We ran HSE06@PBE on MgCd2Te3 [P3m1, No. 156] (+2.4% uniaxial strain along [11-20], other dimensions held) and found that its calculated smallest valence-to-conduction band gap at the same k-point is 1.678 eV. We ran DFT (PBE) on Ba2SrTi3O9 [Amm2, No. 38] (-0.75% uniaxial strain along [100]) and found that its calculated smallest valence-to-conduction band gap at the same k-point is 2.796 eV. We ran PBE0@PBE on Ca4HfN4 [P-1, No. 2] (+1% biaxial strain in the (100) plane) and found that its calculated smallest valence-to-conduction band gap at the same k-point is 3.025 eV. We ran PBE0@PBE on Mg2HgZnS4 [Cm, No. 8] (on the lattice of Mg2HgZnSe4) and found that its calculated smallest valence-to-conduction band gap at the same k-point is 2.873 eV. We ran GW (G0W0@PBE) on MoSeTe [P-6m2, No. 187] (remark: doubtful) and found that its calculated smallest valence-to-conduction band gap at the same k-point is 1.076 eV. Experimentally, unstrained SiC (3C, F-43m) has a smallest direct gap of 6.0 eV (298 K). When 8H-SiC [P6_3mc, No. 186] (+0.8% uniaxial strain along [1-100]) is calculated with GFN1-xTB (tight binding), the calculated smallest valence-to-conduction band gap at the same k-point is 2.842 eV. When Be3ZnO4 [Amm2, No. 38] (+2.25% uniaxial strain along [010], other dimensions held) is calculated with HSE06@PBE, the calculated smallest valence-to-conduction band gap at the same k-point is 5.356 eV. We ran hybrid DFT (HSE06) on BaCaTi2O6 [Cm, No. 8] and found that its calculated smallest valence-to-conduction band gap at the same k-point is 3.841 eV. Experiment gives CaTiO3 (orthorhombic perovskite, Pnma) a smallest direct gap of 3.5 eV (Gamma-Gamma, approximate). We ran GW (G0W0@PBE) on CaTiO3 [R3m, No. 160] and found that its calculated smallest valence-to-conduction band gap at the same k-point is 4.651 eV. Experiment gives unstrained Sb2S3 (Pnma) a smallest direct gap of 1.72 eV (single crystal, optical absorption). We ran DFT-LDA on Sb2S3 [R-3m, No. 166] (-2.4% biaxial strain in the (0001) plane) and found that its calculated smallest valence-to-conduction band gap at the same k-point is 0.213 eV. When CdSe (P63mc) is measured, the band gap is 1.7 eV (bulk). When wurtzite CdSe [P63mc] is calculated with DFT (r2SCAN), the calculated smallest valence-to-conduction band gap at the same k-point is 1.084 eV. We ran DFT-LDA on Pb2TiSnO6 [Fm-3m, No. 225] (+3% uniaxial strain along [001]) and found that its calculated smallest valence-to-conduction band gap at the same k-point is 2.277 eV. We ran GW (G0W0@PBE) on SnGeSe2 [Pmn21] (+1.6% biaxial strain in the (010) plane) and found that its calculated smallest valence-to-conduction band gap at the same k-point is 1.190 eV. We ran PBEsol0 on NaAgSe [P4/nmm, No. 129] and found that its calculated smallest valence-to-conduction band gap at the same k-point is 1.841 eV. When Ga2AlAs3 [P3m1, No. 156] is calculated with hybrid DFT (HSE06), the calculated smallest valence-to-conduction band gap at the same k-point is 1.497 eV. Measurements on ZrTiO4 (alloy, Pbcn) find a band gap of 3.65 eV (diffuse reflectance at room temperature). When ZrTiO4 [P4/mmm, No. 123] is calculated with hybrid DFT (HSE06), the calculated smallest valence-to-conduction band gap at the same k-point is 3.039 eV.